First-principles data

- CoNiSn2 (Pmm2), +1.2% strain applied along the [100] axis: rVV10 computed energy gap 0.0 eV
- LaBiAl2O6 (R32): HSE06 hybrid DFT computed E_g (direct) 3.837 eV
- NbTiN2Br2 (P-6m2): DFT (PBE) computed energy gap 0.0 eV
- MgZnO2 (C2/m): DFT (PBEsol) computed energy gap 2.0 eV [measured: Mg0.5Zn0.5O (alloy): band gap = 4.5 eV (film, metastable solid solution)]
- PdNi7 (Pmmm): DFT-LDA DOS near E_F (about ±0.2 eV) 1.783 states/eV per atom, spin polarization around the Fermi energy -78.56 %, maximum spin magnetic moment on a single atom 0.680 μB
- PbSnGeS4, free-standing 2D crystal: DFT (PBEsol) average nearest-neighbor distance 2.588 Å, thickness d from the bottommost to the topmost atom 10.13 Å, lattice parameter a 3.778 Å, average S-site bond length (first coordination sphere) 2.643 Å
- GeSi7 (P-43m), -3.6% biaxial strain in the (001) plane: DFT (PBEsol) lowest q = 0 optical phonon frequency ν_opt (minus sign if imaginary) 82.08 cm^-1
- WMoS2Te2 (Cm): DFT-LDA hole conductivity effective mass (directional harmonic mean) 1.536 m₀
- ZrNbGeSi (R3m): PET-OMat-S (machine-learned potential) lowest q = 0 optical phonon frequency ν_opt (minus sign if imaginary) 149.3 cm^-1
- Nb5N6 (P63/mcm): PET-OMat-S (machine-learned potential) volume 11 Å3/atom [measured: volume = 11.02 Å³/atom (diffraction)]
- Al2SeS, free-standing 2D crystal: DFT-LDA IP 6.2 eV
- PbSnBi2 (R3m): PBE+D3(BJ) density 7.204 g/cm³, average nearest-neighbor distance 2.959 Å, lattice parameter a 4.569 Å, cell parameter along the c axis 28.46 Å, average Bi-site bond length (first coordination sphere) 2.991 Å
- TiZr2O6 (P-3m1), lattice parameters set to HfZr2O6 values: HSEsol computed E_g (direct) 3.426 eV
- In2GeSiO7 (Cm), -1% uniaxial strain along [010]: DFT (PBEsol) volume 12 Å3/atom
- PdCo3 (P4/mmm): DFT (PBEsol) volume 12 Å3/atom
- Hf2ZrTiO8 (P2): r2SCAN meta-GGA volume 13 Å3/atom